DFT results

compound	space group	system	functional	remark	result	experimental value
C₂CrNb	Pmm2, no. 25	-	PBEsol	-	volume 9.7 Å³ per atom	-
SiGe	Pmma	-	HSE06	-	calculated smallest direct gap 1.136 eV	-
AlGaSr₂	R3m, no. 160	-	rVV10	-	volume 35.0 Å³ per atom	-
LiNaO₂	P6̄m2, no. 187	-	r2SCAN	doubtful: two programs disagree under PBEsol	birefringence (extraordinary less ordinary index) 0.267	-
Br₄I₂NbO₂Ta	Cm, no. 8	+1.6% uniaxial strain parallel to [001]	rVV10	-	calculated smallest direct gap 0.925 eV	-
paraelectric Al₂BaO₄	-	ε = +3% along [0001], all other strain components zero	PBEsol+D3(BJ)	-	calculated band gap 3.91 eV	Al2BaO4 (P63): optical gap 6.5 eV (roughly, at 10 K, by ultraviolet excitation spectroscopy, on a powder)
Au₂NiSc₃	P4/mmm, no. 123	-	PET-OMat-S (machine-learned potential)	-	shear modulus (Hill average) 36.03 GPa; Young's modulus (Hill average) 96.88 GPa; elastic constant C11 134.7 GPa; elastic constant C12 84.90 GPa; elastic constant C13 88.82 GPa; elastic constant C33 140.9 GPa	-
Al₃IrY₃Zn₂	P6̄2m, no. 189	-	r2SCAN	-	resistivity at 300 K 56.2 μΩ cm	-
IrPtSn₄	P4/mmm, no. 123	-	r2SCAN	-	volume 22.0 Å³ per atom	-
LiCa2AgF6	R3	-	PBEsol	-	shear modulus (Hill average) 19.35 GPa; Young's modulus (Hill average) 52.21 GPa; elastic constant C11 92.94 GPa; elastic constant C12 53.65 GPa; elastic constant C13 43.71 GPa	-
Ba₄Ca₃Sb₄Sc	I4̄2m, no. 121	-	HSE06	-	calculated band gap 0.00 eV	-
AlGa₄PSb₄	R3m, no. 160	-	HSE06	-	volume 27.3 Å³ per atom	-